Simulation summary

In experiments on InSb (F-43m), the density is 5.775 g/cm³ (298 K). In experiments on InSb (P63mc), a = 4.571, c = 7.522 Å (nanostructure, X-ray diffraction). Calculations on wurtzite InSb [P63mc] with PBE yield a lattice constant a of 4.681 Å, a lattice constant c of 7.699 Å, a density of 5.378 g/cm³ and a mean distance to the nearest neighbour of 2.871 Å.
Calculations on CoCuO₄Ti [Imma] with PBEsol yield a lattice constant a of 5.800 Å, a lattice constant b of 5.915 Å, a lattice constant c of 8.040 Å, a density of 5.643 g/cm³, a mean distance to the nearest neighbour of 1.940 Å and a shortest distance from Ti to its first shell of neighbours of 1.969 Å.
With PBEsol, we obtain for AlGaN₂ [P3m1] (at 2.5 GPa) a lattice constant a of 3.134 Å, a lattice constant c of 10.14 Å, a density of 4.803 g/cm³, a mean distance to the nearest neighbour of 1.903 Å, a shortest distance from Al to its first shell of neighbours of 1.890 Å and a longest distance from Al to its first shell of neighbours of 1.900 Å.
With PBE, we obtain for F₆LaLu [P2/m] a lattice constant a of 4.485 Å, a lattice constant b of 4.050 Å, a lattice constant c of 7.009 Å, a density of 5.581 g/cm³, a mean distance to the nearest neighbour of 2.271 Å and a β of the conventional cell of 90.52 °.
With PBEsol, we obtain for GeSi₃ [P3m1] (at 0.5 GPa) a lattice constant a of 3.864 Å, a lattice constant c of 6.382 Å, a density of 3.157 g/cm³, a mean distance to the nearest neighbour of 2.366 Å, a shortest distance from Si to its first shell of neighbours of 2.361 Å and a longest distance from Si to its first shell of neighbours of 2.413 Å.
When unstrained HgS (phase not stated) is measured, the density is 7.73 g/cm³. With PBE, we obtain for wurtzite HgS [P63mc] (-1.2% uniaxial strain along [11-20]) a lattice constant a of 4.253 Å, a lattice constant c of 6.948 Å, a density of 7.166 g/cm³, a mean distance to the nearest neighbour of 2.593 Å, a shortest distance from S to its first shell of neighbours of 2.593 Å and a longest distance from S to its first shell of neighbours of 2.606 Å.
With PBE, we obtain for HfO₉Sr₃Ti₂ [P4/mmm] (+0.75% biaxial strain parallel to (001)) a lattice constant a of 4.056 Å, a lattice constant c of 11.93 Å, a density of 5.764 g/cm³, a mean distance to the nearest neighbour of 2.148 Å, a shortest distance from O to its first shell of neighbours of 1.927 Å and a longest distance from O to its first shell of neighbours of 2.092 Å.
Calculations on Cl₈TiZr [P2] (+0.5% biaxial strain parallel to (001)) with r²SCAN+D3(BJ) yield a lattice constant a of 6.101 Å, a lattice constant b of 7.297 Å, a lattice constant c of 6.188 Å, a density of 2.688 g/cm³, a mean distance to the nearest neighbour of 2.324 Å and a shortest distance from Ti to its first shell of neighbours of 2.180 Å.
Calculations on Ga6TeS2Se3 [P321] (-3.6% biaxial strain in the (0001) plane) with PBE+D3(BJ) yield a lattice constant a of 6.289 Å, a lattice constant c of 16.39 Å, a density of 5.012 g/cm³, a mean distance to the nearest neighbour of 2.414 Å, a shortest distance from Ga to its first shell of neighbours of 2.339 Å and a longest distance from Ga to its first shell of neighbours of 2.619 Å.
Calculations on MoN₅W₄ [P6̄m2] with PBEsol yield a lattice constant a of 2.846 Å, a lattice constant c of 14.36 Å, a density of 14.86 g/cm³, a mean distance to the nearest neighbour of 2.172 Å, a shortest distance from W to its first shell of neighbours of 2.148 Å and a longest distance from W to its first shell of neighbours of 2.187 Å.
With PBE, we obtain for Ba₂O₆TiZr [P4mm] a lattice constant a of 5.797 Å, a lattice constant c of 4.235 Å, a density of 5.947 g/cm³ and a mean distance to the nearest neighbour of 2.154 Å.
Calculations on Al₂GeNd₃Ni₂ [Cmcm] with PBE yield a lattice constant a of 4.208 Å, a lattice constant b of 10.83 Å and a lattice constant c of 15.02 Å.